negatively charged NV center with a side-site silicon atom in diamond strained by (−1%, −1%, 0%) with carbon-13 at 0.56% and silicon-29 at 10% abundance
functional: r2SCAN hyperfine tensors in a cluster-correlation expansion
inhomogeneous dephasing time T2*: 2.99 µs
spin-echo coherence time: 1.71 ms

Ru: the Ru(0001) surface with 4 N added, structure 89cac3
functional: r²SCAN
energy relative to the initial configuration: -2.15 eV

CuAlO2 doped to 10^20.1 cm⁻³ with magnesium, grown at 500 °C in 10^−2 bar of hydrogen with anion and copper shares of 1 and 0.5 respectively, and subsequently annealed at 500 °C
functional: VASP (PBEsol)
remark: hydrogen from H2 or its compound with the anion, whichever gives it the lower chemical potential; an upper limit
decimal logarithm of the compensation charge density in cm⁻³: 12

H6 Li2 Pd1 in Fm-3m, no. 225
functional: HSE06
calculated band-gap energy: 3.04 eV

Cu: the Cu(111) surface with 1 Cl, 2 Cu and 1 S added, structure 7a96c7
functional: r²SCAN
energy relative to the initial configuration: -0.69 eV

As1 O5 Sb1 in C2/c, no. 15
functional: perturbation theory for the dielectric response (r2SCAN)
electronic dielectric constant used for the polaron calculation: 3.35

HfO2: polar orthorhombic HfO2 with 1 O, 1 Zr and 1 H added, and 1 Hf removed, in charge state −2, structure f237e5
functional: our DFT code (PBEsol)
energy relative to the initial configuration: 0.26 eV

NC–Si–O–Si(NH)–Cl dimers at +1.5% strain
functional: PBE
energy cost of strain and steric crowding: 0.98 eV per dimer

GaAs, doped with 10^18.7 cm⁻³ Zn, grown at 800 °C with anion share 0.3
functional: HSE (33% exact exchange) with PBEsol spin-orbit shift
acceptor level measured from the valence-band edge: 0.0236 eV

Rb2AgSbCl6 in P21/c, interstitial H
functional: r2SCAN+rVV10, against HSE06's band edges
donor level below the CBM: 1.47 eV
acceptor transition level relative to the valence band maximum: 1.03 eV
min(ET − EV, EC − ET) for the deepest defect level: 1.03 eV

massicot (PbO)
functional: DD-r2SCANH with spin-orbit coupling
calculated band-gap energy: 3.22 eV
measured: band gap = 2.7 eV (orthorhombic, indirect)

Cu1 In1 S1 Se1 in I212121, no. 24
functional: HSE06
calculated band-gap energy: 1.01 eV
measured: Cu1 In1 S1 Se1 (alloy, I-42d): band gap = 1.2 eV

S3 Y2 in Pnma, no. 62
functional: r2SCAN+rVV10
atomic volume: 21.4 Å3/atom
measured: S3 Y2 (P21/m): volume = 23.57 Å³/atom (293 K, diffraction)

I1 K1 Rb1 in R3m, no. 160
functional: vdW-DF-cx
calculated band-gap energy: 0.00 eV

Ga2 Nd1 Ni1 in Cmmm, no. 65, (131) face
functional: learned potential, on a structure that it relaxed and DFT didn't
hydrogen adatom adsorption energy Ead predicted by an ML potential on its own relaxed structure: -0.53 eV
CH3 adsorption energy from relaxation with a machine-learned potential: 0.24 eV
hydrogen adsorption energy minus CH3 adsorption energy, relaxed and evaluated with a machine-learning interatomic potential: -0.78 eV

Pt2 Si2 Yb1 in I4/mmm, no. 139, (112) face
functional: r²SCAN
surface energy: 1.28 J/m2

Au1 P1 S4 in I-4, no. 82
functional: HSE06
calculated band-gap energy: 0.87 eV

S1 Se1 W1 in P-3m1, no. 164
functional: HSE06
calculated band-gap energy: 1.41 eV
measured: S1 Se1 W1 (P3m1): optical gap = 1.89 eV (film, 1 layer, 4 K, reflectance contrast and photoluminescence)

CoNi4Ga5 in R-3m
functional: r²SCAN
magnetic moment per atom: 0.12 μB/atom

Hf1 O6 Pb2 in P21/c, no. 14
functional: HSE06+D3
atomic volume: 12.8 Å3/atom

TaON in I41md
functional: r²SCAN
calculated density: 8.93 g cm⁻³
energy above the lowest-energy combination of other phases: 74 meV atom⁻¹
cohesive energy: 7.30 eV atom⁻¹

Br3 O3 Sc1 Y2 in C2/m, no. 12
functional: r²SCAN
formation energy: -3.16 eV atom⁻¹

Hf1 Sc2 in P-6m2, no. 187
functional: r²SCAN
calculated density: 6.38 g cm⁻³
cohesive energy: 4.67 eV atom⁻¹

Ge with 10% Si, doped with 10^19.25 cm⁻³ Ga, grown at 800 °C
functional: our DFT code (r2SCAN)
log10 of the hole concentration in cm⁻³: 19.25
acceptor level measured from the valence-band edge: 0.0116 eV

La1 Se3 Sr1 in P21/c, no. 14
functional: r2SCAN+rVV10
formation energy: -2.13 eV atom⁻¹

Se3 Sn1 Sr2 in Imm2, no. 44
functional: r2SCAN+rVV10
atomic volume: 29.7 Å3/atom

Tl4OF2 in I-42m
functional: vdW-DF-cx
atomic volume: 24.9 Å3/atom

CaMg2F6 in Pnma
functional: HSE06
magnetic moment per atom: 0.00 μB/atom

Ag1 Ge1 I3 in P3m1, no. 156
functional: r2SCAN+rVV10
calculated density: 5.30 g cm⁻³
energy above the lowest-energy combination of other phases: 58 meV atom⁻¹
cohesive energy: 2.55 eV atom⁻¹

Cs7 Li2 O8 Si2 in P-1, no. 2
functional: PBE
formation energy: -1.94 eV atom⁻¹

O4 Pb1 Ti1 in P-421m, no. 113
functional: r²SCAN
formation energy: -2.09 eV atom⁻¹

B4 Ir1 Sc1 in Immm, no. 71
functional: r²SCAN
formation energy: -0.35 eV atom⁻¹